rhombohedral KBiF4 (potassium bismuth fluoride) [R-3m, #166] by SevenNet-l3i5 (machine-learned potential) (remark: without LO-TO splitting) → top zone-centre optical mode 418 cm^-1
SnSiO4 [F-43m] by revPBE (remark: without LO-TO splitting) → top zone-centre optical mode 1032 cm^-1
PbZnTe$_{2}$ [R$\bar{3}$m] by GGA-PBEsol (remark: without LO-TO splitting) → top zone-centre optical mode 118 cm^-1
cassiterite (tin(IV) oxide) by RPBE (remark: without LO-TO splitting) → top zone-centre optical mode 701 cm^-1 [expt.: highest zone-centre phonon 773 cm⁻¹ (rutile (cassiterite), Raman)]
BAs [P63/mmc] by r²SCAN+rVV10 (remark: without LO-TO splitting) → top zone-centre optical mode 845 cm^-1 [expt.: BAs (zinc blende, F-43m): highest zone-centre phonon 698 cm⁻¹ (single crystal, 294 K, Raman spectroscopy)]
InGaAsSb [Pmm2], -1.5% biaxial strain in the (001) plane by PET-OMAD-S (machine-learned potential) (remark: without LO-TO splitting) → top zone-centre optical mode 224 cm^-1
PbSnSe$_{2}$ [R$\bar{3}$m] by GGA-PBEsol (remark: without LO-TO splitting) → top zone-centre optical mode 142 cm^-1
zinc-blende boron monophosphide [F$\bar{4}$3m], -3% uniaxial strain along [110], other dimensions held by CHGNet 0.3.0 (machine-learned potential) (remark: without LO-TO splitting) → top zone-centre optical mode 599 cm^-1 [expt.: unstrained BP (zinc blende, F-43m): highest zone-centre phonon 794 cm⁻¹ (300 K, Raman scattering)]
tetragonal barium metatitanate, -1% biaxial strain in the (001) plane by GGA-PBEsol (remark: without LO-TO splitting) → top zone-centre optical mode 532 cm^-1 [expt.: unstrained BaTiO3 (P4mm): highest zone-centre phonon 515 cm⁻¹ (single crystal, Raman)]
Ta2MnFe [P4/mmm] by PET-OMat-S (machine-learned potential) (remark: without LO-TO splitting) → top zone-centre optical mode 254 cm^-1
ordered Ta$_{0.5}$Nb$_{0.5}$Sb [Pc] by SevenNet-0+D3(BJ) (machine-learned potential) (remark: without LO-TO splitting) → top zone-centre optical mode 236 cm^-1
YAlB$_{2}$N$_{4}$ [R3m] by GGA-PBEsol (remark: without LO-TO splitting) → top zone-centre optical mode 1104 cm^-1